Experimentally, unstrained In2O3 (R-3c) has a volume of 12.61 Å³/atom (diffraction).
Task: estimate the PET-OMat-S+D3(BJ) (machine-learned potential) result for corundum-type In2O3 (ε_biax = +1% in the (0001) plane).
Answer: volume 13.2 Å³/atom

Task: estimate the vdW-DF-cx result for FeCoGa2 (Pmc2_1).
Answer: density of states within about 0.2 eV of the Fermi level 0.855 states/eV per atom, spin polarisation near the Fermi level -50.79 % and largest spin moment on one atom 2.055 μB

Q: What does PBE give for TaNb2V3N6 (Pm) (under uniaxial strain of -2% in the [010] direction)?
A: The density of states within about 0.4 eV of the Fermi level is 0.165 states/eV per atom.

Q: What does HSEsol give for a two-dimensional structure of ScTeCl (remark: doubtful)?
A: The electron affinity is 3.33 eV.